At the GW (G₀W₀@PBE) level, wurtzite zinc telluride (P6$_3$mc, No. 186) shows a calculated direct gap E$_g$,dir of 2.300 eV. As measured, ZnTe (P63mc) has a band gap of 2.3 eV (nanostructure, micro-photoluminescence of single nanowires at room temperature). At the r2SCAN+D4 level, Mg1 O6 Sr2 Te1 (P4/mmm, No. 123) (external pressure of 2 GPa) shows a volume per atom of 12.6 Å³ per atom. According to DFT (PBEsol), Li2VF6 (P42/mnm) has a mass density of 3.167 g/cm^3, a nearest-neighbor distance averaged over all atoms of 1.878 angstrom, an a of 4.587 angstrom, a unit-cell parameter c of 8.911 angstrom and an average distance from the V site to its 6 nearest neighbors of 1.851 angstrom. Experimentally, it has a = 4.6, c = 8.966 Å (powder X-ray diffraction). At the DFT (PBEsol) level, Cd4 Mg1 O5 (P6$_3$mc, No. 186) (shear strain of +1.2% between the [11-20] and [0001] directions) shows a nearest-neighbor distance averaged over all atoms of 2.124 angstrom, a shortest O–neighbor distance in the first coordination shell of 1.957 angstrom and a d$_{max}$ from O to its first coordination shell of 2.207 angstrom.